DFT results

niobium diselenide (NbSe2), two-dimensional crystal, uniaxial Δa/a_0 = +2%, with a the shortest lattice vector | GFN1-xTB (tight binding) (remark: doubtful: this method may have relaxed the cell to another structure than the given one) | density of electronic states g(E) within roughly 0.2 eV on either side of the Fermi level: 1.102 states/eV per atom | strain energy E_s: -13.13 meV per atom | in-plane uniaxial stress (+ tensile, − compressive): 0.525 N/m
HgGaS2Cl [P2/m, #10] | revPBE | computed smallest valence-to-conduction band gap at the same k-point: 1.043 eV
Cu3AsS4 [P-43m, #215] | PET-MAD-S 1.6 (machine-learned potential) | ΔH_f: -0.05 eV atom⁻¹; vs experimental value: Cu3AsS4 (phase not stated): formation enthalpy -172.2 kJ/mol (298 K, EMF)
ordered Mg0.5Cd0.5Ge0.5Si0.5O3 [R3, #146] | PBE0@PBE | computed band gap: 5.62 eV
ordered Ge0.5Sn2.5N4 [I-4, #82] | PBE | mean atomic volume: 14.7 A^3/atom
B2NAs [P3m1], on the lattice of B2NP | LDA | density of electronic states g(E) within roughly 0.4 eV on either side of the Fermi level: 0.224 states/eV per atom
ordered Sn0.25Si0.25Ge0.5 [P3m1, #156], +1.5% biaxial (0001) strain at constant perpendicular cell length | PBEsol | strain energy E_s: 5.132 meV per atom | half-trace of the in-plane stress tensor (compression negative): 2.280 GPa
TiCu [P-6m2, #187], pressure: 5 GPa | revPBE | density of electronic states g(E) within roughly 0.2 eV on either side of the Fermi level: 1.172 states/eV per atom | Fermi velocity averaged over the Fermi surface: 2.732 10⁵ m/s
M-type lutetium tantalate | r²SCAN | mean atomic volume: 11.8 A^3/atom; vs experimental value: LuTaO4 (P2/c): volume 11.92 Å³/atom (diffraction)
AuVO2 [R-3m, #166] | PW91 (remark: doubtful: it relaxed to a cell whose proportions differ from the given one's by over 8%) | density of electronic states g(E) within roughly 0.2 eV on either side of the Fermi level: 0.416 states/eV per atom | Fermi velocity averaged over the Fermi surface: 3.105 10⁵ m/s | spin polarization near the Fermi level: 80.91 % | largest single-site spin moment (m_max): 1.038 μB
MoSTe [P-3m1], +0.8% biaxial strain in the (0001) plane | LDA | strain energy E_s: 1.850 meV per atom | half-trace of the in-plane stress tensor (compression negative): 1.760 GPa
SbGa2P2As [Imm2] | PBE | a: 3.919 Å | b lattice parameter: 14.11 Å | unit-cell parameter c: 5.169 Å | mass per unit volume: 4.626 g/cm^3 | mean nearest-neighbour (NN) spacing: 2.471 Å | smallest first-neighbour distance of phosphorus: 2.361 Å
TiSiC2 [R3m, #160] | rSCAN | computed smallest valence-to-conduction band gap at the same k-point: 1.635 eV
PbAl2ZrO6 [R32, #155] | PBEsol | mass per unit volume: 7.148 g/cm^3 | mean nearest-neighbour (NN) spacing: 1.971 Å | a: 5.294 Å | unit-cell parameter c: 12.87 Å | average of the 3 shortest interatomic distances from the Pb site: 2.396 Å
Ba2ZrSnO6 [P4/mmm, #123] | PBEsol (remark: doubtful) | hole eff. mass (directional harmonic avg.): 1.176 m_0
GdHgPb [P63/mmc, #194] | PBE | mass per unit volume: 11.37 g/cm^3 | mean nearest-neighbour (NN) spacing: 3.165 Å | a: 5.207 Å | unit-cell parameter c: 7.031 Å | average of the 3 shortest interatomic distances from the Hg site: 3.006 Å
Ni3Hg2Ga [P4/mmm, #123] | PBE | density of electronic states g(E) within roughly 0.2 eV on either side of the Fermi level: 0.553 states/eV per atom | VRH shear modulus G: 33.28 GPa | Hill-averaged Young's modulus: 91.78 GPa | elastic tensor component C11: 148.9 GPa | elastic tensor component C12: 123.0 GPa | elastic tensor component C13: 112.5 GPa
CdZnAsBr [R3m] | PBEsol | a: 4.390 Å | unit-cell parameter c: 20.28 Å | mass per unit volume: 4.896 g/cm^3 | mean nearest-neighbour (NN) spacing: 2.492 Å
BaSrZrNbO6 [P4mm, #99] | PBE | mass per unit volume: 5.863 g/cm^3 | mean nearest-neighbour (NN) spacing: 2.225 Å | a: 4.149 Å | unit-cell parameter c: 8.312 Å | average of the 12 shortest interatomic distances from the Sr site: 2.907 Å
ordered Ba0.5Sr0.5FCl [Imma, #74], [010] axis strained uniaxially by +0.5% | HSE06@PBE | computed smallest valence-to-conduction band gap at the same k-point: 7.091 eV
ordered Ta0.5Nb0.5Bi [Imm2, #44] | PBEsol | minimum optical phonon frequency ω_min at the Γ point (imaginary modes negative): 81.33 cm^-1
RuIr3Sn4 [R3, #146] | r²SCAN | total DOS at the Fermi energy: 0.708 states/eV per atom
fluorite-type cobalt disilicide [Fm-3m, #225], pressure: 4 GPa | SevenNet-l3i5 (machine-learned potential) | mean atomic volume: 12.6 A^3/atom; vs experimental value: CoSi2 (Fm-3m) at ambient pressure: volume 12.87 Å³/atom (diffraction)
BaAlSiH [P3m1, #156], +1% biaxial (0001) strain at constant perpendicular cell length | LDA (VWN) | hole eff. mass (directional harmonic avg.): 0.627 m_0
L12 Pt3Ni [Pm-3m, #221], (001) biaxial strain, ε = +0.5% | MEAM (force field) | mean atomic volume: 14.1 A^3/atom
ordered W0.5Mo0.5Se2 [P-6m2, #187], (0001) biaxial strain, ε = +1.5% | HSE06@PBE | computed smallest valence-to-conduction band gap at the same k-point: 1.802 eV; vs experimental value: unstrained W0.5Mo0.5Se2 (alloy, P63/mmc): smallest direct gap 1.6 eV (80 K, reflectance)
Sc2B3N5 [R3m, #160] | CHGNet 0.3.0 (machine-learned potential) | mean atomic volume: 8.8 A^3/atom
ordered ZrSe0.5Te1.5 [P3m1, #156], constrained to the Mo2SeTe3 lattice | HSE03 | computed band gap: 0.00 eV
ordered ZnSi0.5Ge0.5Sb2 [Pc, #7] | PBEsol (remark: doubtful: the gap is so narrow that the bands may be crossed or inverted) | computed smallest valence-to-conduction band gap at the same k-point: 0.110 eV
Mg2TiO4 [P-3m1] | PBEsol | mass per unit volume: 3.361 g/cm^3 | mean nearest-neighbour (NN) spacing: 1.885 Å | a: 6.003 Å | unit-cell parameter c: 5.079 Å | average of the 4 shortest interatomic distances from the Ti site: 1.821 Å; vs experimental value: Mg2TiO4 (cubic, Fd-3m): density 3520 kg/m³, or 3.52 g/cm³
layered perovskite LiLaNb2O7 [I-4m2, #119] | PBEsol | mean atomic volume: 13.3 A^3/atom
Fe6GaBi [P-6m2], spins ferromagnetic | r²SCAN | ΔH_f: 0.17 eV atom⁻¹